According to r2SCAN+D3(BJ), K2PF5 [I4mm] has a volume of 16 Å³ per atom.
According to mBEEF, ZrIrCoAl [F4̄3m] has a density of states within about 0.2 eV of the Fermi level of 0.255 states/eV per atom, a mean Fermi velocity of 5.015 10⁵ m/s, a spin polarisation near the Fermi level of 99.88 % and a largest spin moment on one atom of 1.352 μB.
At the optB88-vdW level, MgTiRhAl [F4̄3m] shows a formation energy of -0.6 eV per atom.
At the RPA@r2SCAN level, Y2BC3 [Imm2] (remark: doubtful: the cell and its end members may not have kept one structure) shows an energy of mixing from YB2 and YC2 in the P6/mmm structure of 225.9 meV/atom.
At the TASK level, silicon diselenide [I4̄2d] shows a calculated band gap of 3.6 eV. When SiSe2 (phase not stated) is measured, the band gap is 2.4 eV.
According to PET-OMat-S (machine-learned potential), WPt₈ [I4/mmm] has a volume of 16 Å³ per atom.
At the DFT-HSE06 level, Ca₂N₂F [C2/c] shows a lowest optical phonon at the zone centre (negative if imaginary) of 135.8 cm⁻¹.
According to DFT-HSE06, SnAlF5 [Immm] (remark: without LO-TO splitting) has a highest zone-center phonon frequency of 604 cm⁻¹.
According to DFT-HSE06, barium zirconate [Imma] has a calculated smallest direct gap of 4.745 eV. Experiment gives BaZrO3 (cubic perovskite, Pm-3m) a smallest direct gap of 4.86 eV (UV-visible transmittance).
At the r2SCAN+D3(BJ)-ATM level, BaSb₂Bi [C2/m] shows a volume of 37 Å³ per atom.
According to DFT-PBEsol, InGaSe₂ [R3m] (fixed InAlSe₂ cell) has a density of states within about 0.2 eV of the Fermi level of 0.221 states/eV per atom and a mean Fermi velocity of 5.850 10⁵ m/s.
At the SevenNet-0 (machine-learned potential) level, tungsten trioxide [Pbcn] (under an applied pressure of 3 GPa) (remark: without LO-TO splitting) shows a highest zone-center phonon frequency of 1044 cm⁻¹.
At the PBEsol+D4 level, Hg₃Ga₃Te₂SeI₃ [P31m] shows a mean electron effective mass of 0.11 electron masses.
According to DFT-PBEsol, CsLaTl₂I₆ [R3] has an elastic Debye temperature of 59.09 K.
According to DFT-HSE06, rocksalt indium monoselenide (+3% [001] uniaxial strain) has a volume of 25 Å³ per atom.
According to PET-OMat-S (machine-learned potential), LaNiZnGe [R3m] has a volume of 20 Å³ per atom.
At the DFT-r2SCAN level, NbTa4 [I4/mmm] shows a density of 15.04 g/cm³, a mean distance to the nearest neighbour of 2.859 Å, a lattice constant a of 3.305 Å, a lattice constant c of 16.51 Å and a mean distance from the Ta site to its 8 nearest neighbours of 2.862 Å.
At the DFT (LDA) level, Ti₃Rh₂NiGaAl₂ [Amm2] (remark: doubtful: it includes the strain energy of another functional's geometry) shows a formation energy of -0.7 eV per atom.
According to SevenNet-l3i5 (machine-learned potential), YZrZn₂ [Fm3̄m] has a bulk modulus of 80 GPa.
According to DFT-HSE06, Sr₂GaO₄ [I4/mmm] (remark: without LO-TO splitting) has a highest zone-center phonon frequency of 586 cm⁻¹.
At the DFT-PBEsol level, CsKSb₂SSe₃ [P1] (-2.25% biaxial strain parallel to (001)) shows an energy relative to the unstrained cell of 2.179 meV/atom and a mean in-plane stress, positive in tension of -0.441 GPa.
According to vdW-DF2, SrPdH₄ [Immm] has a transverse speed of sound in a polycrystal of 1.620 km/s and an elastic Debye temperature of 229.6 K.
According to DFT-PBEsol, InSb₃N₂As₂ [P3m1] (remark: doubtful: it relaxed to a cell whose proportions differ from the given one's by over 8%) has a calculated band gap of 0.0 eV.
According to LAK, Sr₂Ru₄Si₂AsP [Amm2] has a volume of 19 Å³ per atom.